Simulation summary

* orthorhombic AuCoGe₂ (space group Pmn2₁, No. 31), uniaxial strain ε = -3% along [100]: GGA-PBE DOS within ~0.2 eV of EF 0.406 states/eV per atom, E_strain 2.945 meV per atom, uniaxial stress (+ tensile, − compressive) -1.641 GPa
* orthorhombic Ta₂O₅ (tantalum(V) oxide) (space group Cmmm, No. 65): GW (G0W0 from PBE) theoretical Eg^dir 3.985 eV; vs lab value: Ta2O5 (Amm2): band gap 4.0 eV (powder, diffuse reflectance)